r2SCAN+D3(BJ) run on tetradymite-type Sb2SeTe2 [R-3m, No. 166], In replacing Sb (In_Sb), 1 out of 14 finished: lattice parameter a = 4.193 Å, lattice parameter c = 30.52 Å, avg. dopant–NN distance (6 neighbors) = 2.908 Å, atomic volume change ΔΩ/Ω0 = -0.360 %
DFT-PBEsol run on IrCo2NiAl4 [R-3m] finished: lattice parameter a = 4.084 Å, lattice parameter c = 20.01 Å
DFT-r2SCAN run on chalcopyrite CdGeAs2 [I-42d], Y substituting for Cd, 1 in 10 finished: lattice parameter a = 6.032 Å, lattice parameter c = 11.31 Å, avg. dopant–NN distance (4 neighbors) = 2.786 Å, atomic volume change ΔΩ/Ω0 = 1.791 %
DFT-PBEsol run on antiperovskite Co3SnC [Pm-3m], B substituting for C, 1 in 7 finished: lattice parameter a = 3.794 Å, avg. dopant–NN distance (6 neighbors) = 1.948 Å, atomic volume change ΔΩ/Ω0 = 0.204 %
DFT-r2SCAN run on titanium trialuminide [I4/mmm, No. 139], Au replacing Al (Au_Al) (site 5 of 5), 4.17% Au-doped finished: lattice parameter a = 3.861 Å, lattice parameter c = 33.57 Å, avg. dopant–NN distance (12 neighbors) = 2.822 Å, atomic volume change ΔΩ/Ω0 = 0.291 %
r2SCAN+D3(BJ) run on ordered Hf0.8Zr0.2S1.2Se0.8 [P3m1, No. 156], Te replacing Se (Te_Se) (site 2 of 4), 1 out of 12 finished: lattice parameter a = 3.691 Å, lattice parameter c = 30.21 Å, avg. dopant–NN distance (3 neighbors) = 2.888 Å, atomic volume change ΔΩ/Ω0 = 0.925 %
DFT-r2SCAN run on TiHf6N7 [R-3m, No. 166], Se replacing N (Se_N) (site 1 of 4), 4.76% Se-doped finished: lattice parameter a = 3.213 Å, lattice parameter c = 54.92 Å, avg. dopant–NN distance (6 neighbors) = 2.536 Å, atomic volume change ΔΩ/Ω0 = 3.315 %
DFT-r2SCAN run on Al2In5Sb7 [Imm2, No. 44], Si replacing Sb (Si_Sb) (site 3 of 4), 1 out of 14 finished: lattice parameter a = 4.521 Å, cell parameter along the b axis = 31.77 Å, lattice parameter c = 6.394 Å, avg. dopant–NN distance (4 neighbors) = 2.588 Å, atomic volume change ΔΩ/Ω0 = -1.809 %
DFT-r2SCAN run on Cu2CaSi [P6_3/mmc, No. 194] finished: lattice parameter a = 4.063 Å, lattice parameter c = 9.921 Å
DFT-r2SCAN run on Al3Ga5N7P [Cm, No. 8], Mn replacing Al (Mn_Al) (site 2 of 3), 1 out of 6 finished: lattice parameter a = 12.11 Å, cell parameter along the b axis = 3.191 Å, lattice parameter c = 11.34 Å, avg. dopant–NN distance (4 neighbors) = 2.090 Å, atomic volume change ΔΩ/Ω0 = 0.843 %
rVV10 run on AgNCO [P2_1/m, No. 11] finished: lattice parameter a = 3.317 Å, cell parameter along the b axis = 6.418 Å, lattice parameter c = 5.655 Å [experimental value: a = 5.474, b = 6.378, c = 3.417 Å (neutron powder diffraction, on the paper's own axes)]
DFT-HSE06 run on ilmenite-type zinc metatitanate finished: lattice parameter a = 5.067 Å, lattice parameter c = 13.91 Å [experimental value: a = 5.077, c = 13.92 Å (ecandrewsite (ilmenite type), powder)]
DFT-PBEsol run on BiY3Te2 [C2/m, No. 12], La replacing Y (La_Y) (site 2 of 2), 1 out of 15 finished: lattice parameter a = 7.527 Å, cell parameter along the b axis = 13.03 Å, lattice parameter c = 4.365 Å, avg. dopant–NN distance (6 neighbors) = 3.171 Å, atomic volume change ΔΩ/Ω0 = 1.030 %
DFT-r2SCAN run on Sn2Si6C7Ge [Cm, No. 8] finished: lattice parameter a = 22.43 Å, cell parameter along the b axis = 3.274 Å, lattice parameter c = 5.751 Å
DFT-r2SCAN run on Mg2MnCl6, O substituting for Cl (next to 1 Mg and 2 Mn) in a sheet, 1 in 18 finished: lattice parameter a = 3.596 Å, cell parameter along the b axis = 18.72 Å, z_max − z_min of the atomic positions = 3.023 Å, avg. dopant–NN distance (3 neighbors) = 1.952 Å, per-atom area change ΔA/A0 = -3.067 %
DFT-r2SCAN run on ordered Zr0.625Ti0.375N [P4/mmm, No. 123], Nb replacing Zr (Nb_Zr) (site 3 of 3), 5% Nb-doped finished: lattice parameter a = 3.167 Å, lattice parameter c = 17.81 Å, avg. dopant–NN distance (6 neighbors) = 2.272 Å, atomic volume change ΔΩ/Ω0 = -0.407 %
DFT-r2SCAN run on Co2Al5 [P63/mmc], As substituting for Co (12-fold site), 1 in 8 finished: lattice parameter a = 7.822 Å, lattice parameter c = 7.451 Å, avg. dopant–NN distance (12 neighbors) = 2.872 Å, atomic volume change ΔΩ/Ω0 = 4.905 %
DFT-r2SCAN run on Fe3Co4Al [P4/mmm], Ga substituting for Al, 1 in 4 finished: lattice parameter a = 4.013 Å, lattice parameter c = 5.683 Å, avg. dopant–NN distance (8 neighbors) = 2.482 Å, atomic volume change ΔΩ/Ω0 = 0.065 %
DFT-PBEsol run on Pd5Ni3 [P4/mmm], Ag substituting for Ni (site 1 of 2), 16.7% Ag finished: lattice parameter a = 2.703 Å, lattice parameter c = 14.77 Å, avg. dopant–NN distance (12 neighbors) = 2.706 Å, atomic volume change ΔΩ/Ω0 = 2.799 %
DFT-PBEsol run on bct tin [I4/mmm, No. 139] finished: lattice parameter a = 3.947 Å, lattice parameter c = 3.373 Å, ρ_calc = 7.500 g cm⁻³, average nearest-neighbor distance = 3.261 Å, shortest interatomic contact = 3.261 Å [experimental value: a = 3.182, c = 5.831 Å (diffraction); Sn (phase not stated): density 7.3 g/cm³ (293 K, higher of two allotrope values)]
DFT-r2SCAN run on A15 trimolybdenum silicide finished: lattice parameter a = 4.885 Å [experimental value: a = 4.898 Å (A15)]
DFT-r2SCAN run on Ba2LaRuO6 [P-1], N substituting for O (site 3 of 3), 1 in 24 (remark: not the ground state) finished: lattice parameter a = 6.035 Å, cell parameter along the b axis = 6.034 Å, lattice parameter c = 6.078 Å, mean separation between the doped site and its nearest neighbour (NN) = 1.665 Å, atomic volume change ΔΩ/Ω0 = 0.387 %
DFT-r2SCAN run on IrSr4O6 [R-3c, No. 167] finished: lattice parameter a = 9.753 Å, lattice parameter c = 11.84 Å [experimental value: a = 9.734, c = 11.892 Å (diffraction)]
DFT-r2SCAN run on GaTi6C [R-3, No. 148] finished: lattice parameter a = 7.806 Å, lattice parameter c = 7.068 Å, ρ_calc = 4.928 g cm⁻³, average nearest-neighbor distance = 2.172 Å, shortest interatomic contact = 2.075 Å
DFT-r2SCAN run on Ni9PdHf2 [P4/mmm, No. 123] finished: lattice parameter a = 3.668 Å, lattice parameter c = 10.99 Å
DFT-r2SCAN run on PtCoFe [Cmcm, No. 63] finished: lattice parameter a = 4.128 Å, cell parameter along the b axis = 7.150 Å, lattice parameter c = 5.232 Å, ρ_calc = 13.33 g cm⁻³, average nearest-neighbor distance = 2.461 Å, average distance from Co to its 11 nearest neighbors = 2.608 Å
DFT-r2SCAN run on Cu2Ir [P-3m1, No. 164], Ag replacing Cu (Ag_Cu), 1 out of 18 finished: lattice parameter a = 2.651 Å, lattice parameter c = 6.356 Å, avg. dopant–NN distance (12 neighbors) = 2.668 Å, atomic volume change ΔΩ/Ω0 = 1.470 %
DFT-r2SCAN run on ordered Cd0.25Zn0.75Se0.75Te0.25 [R3m, No. 160], Ag replacing Cd (Ag_Cd), 1 out of 4 finished: lattice parameter a = 8.349 Å, lattice parameter c = 10.10 Å, avg. dopant–NN distance (4 neighbors) = 2.629 Å, atomic volume change ΔΩ/Ω0 = -0.788 %
DFT-r2SCAN run on AlCu4Au5 [P4/mmm, No. 123], Cd replacing Au (Cd_Au) (next to 2 Au and 8 Cu), 1 out of 20 finished: lattice parameter a = 3.198 Å, lattice parameter c = 14.50 Å, avg. dopant–NN distance (10 neighbors) = 2.744 Å, atomic volume change ΔΩ/Ω0 = 0.314 %
DFT-r2SCAN run on ditantalum silicide [I4/mcm, No. 140], Cd replacing Ta (Cd_Ta), 1 out of 16 finished: lattice parameter a = 6.195 Å, lattice parameter c = 5.040 Å, avg. dopant–NN distance (15 neighbors) = 3.044 Å, atomic volume change ΔΩ/Ω0 = 0.668 %
DFT-PBEsol run on Mn3Nb2Ti [P4/mmm, No. 123] finished: lattice parameter a = 3.003 Å, lattice parameter c = 8.978 Å, ρ_calc = 8.176 g cm⁻³, average nearest-neighbor distance = 2.592 Å, shortest interatomic contact = 2.587 Å
DFT-r2SCAN run on OsPbBaO6 [C2, No. 5] finished: lattice parameter a = 5.688 Å, cell parameter along the b axis = 9.845 Å, lattice parameter c = 5.454 Å, ρ_calc = 6.859 g cm⁻³, average nearest-neighbor distance = 2.023 Å, average distance from Pb to its 6 nearest neighbors = 2.323 Å